Compound & Space group & Case & Functional & Remark & Result & measured \\
\hline
WO3 & Pbcn & +3.6% uniaxial strain along [001], other dimensions held & r²SCAN & - & mean electron mass 0.40 m_e & unstrained WO3 (P21/c): electron mass 0.9 m_e (298 K, approximate value) \\
ordered Hf1.5Ti0.5Pt3 & Amm2, no. 38 & - & GGA-PBEsol & - & volume 16.8 Å³/atom & - \\
Ge7Si2C3 & Cm, no. 8 & - & MACE-MPA-0 (machine-learned potential) & - & lowest optical phonon at the zone centre (negative if imaginary) 77.31 cm⁻¹ & - \\
Pt & R-3m & - & LDA & - & calculated band gap 0.00 eV & Pt (Fm-3m): band gap 0 eV (a metal, no gap) \\
cubic perovskite BaNbO3 & - & -2% (110) biaxial strain & r²SCAN & - & density of states within about 0.2 eV of the Fermi level 0.244 states/eV per atom; energy relative to the unstrained cell 11.90 meV/atom; mean in-plane stress, positive in tension -7.014 GPa & - \\
Al6Si5 & R-3c & on the lattice of Al6Ge5 & LMBJ & - & hole mass (harmonic mean over directions) 0.389 m_e & - \\
CO2 & P42/mnm & at 4 GPa & rVV10 & without LO-TO splitting & top optical phonon 2284 cm-1 & CO2 (alpha-CO2 (cubic), Pa-3): highest zone-centre phonon 2344 cm⁻¹ (film, 65 K, infrared transmission spectroscopy) \\
Mn2FeNi9 & P-3m1, no. 164 & - & HISS & - & volume 11.4 Å³/atom & - \\